Formula  Symmetry  Case  Method  Remark  Theoretical lowest direct bandgap [eV]  observed
cubic zinc scandium sulfide ZnSc2S4  Fd-3m  -  HSEsol  -  1.43  band gap 2.1 eV (powder, 300 K, optical)
orthorhombic lead bromide  -  -  HSE06+D3  -  4.18  band gap 4.23 eV (from exciton spectrum)
orthorhombic YFeO3  Pnma  -  HSEsol  -  3.53  band gap 2.6 eV (n-type electrode)
Ba2SmInTe5  Cmc21  -  BEEF-vdW  4f levels left out  0.70  -
rhombohedral cadmium chloride  R-3m  -  PBE0  -  5.88  band gap 6.4 eV (single crystal, near-normal-incidence reflectance)
fluorite-type SrCl2  Fm-3m  -  r²SCANh  -  6.73  band gap 7.5 eV (Cl K and L2)
orthorhombic barium bismuth indium selenide Ba2BiInSe5  Cmc21  using the r2SCAN-rVV10 relaxed structure  HSE06 with spin-orbit coupling  -  1.91  -
half-Heusler TiPtSn  F-43m  -  B3LYP  -  2.50  -
AgSbO3  Fd-3m  on the r2SCAN structure  DD-r²SCANH with spin-orbit coupling  -  2.98  band gap 2.3 eV (powder, spectroscopic ellipsometry)
cubic nickel oxide  Fm-3m  lattice parameters and atomic positions from r2SCAN+U  G0W0 from HSE06  -  5.37  NiO (R-3m): band gap 3.5 eV (4 K, optical reflectivity)
orthorhombic potassium triniobate  Cmcm  -  vdW-DF2  -  2.71  -
tetragonal mercurous fluoride  I4/mmm  -  r²SCAN  -  2.94  -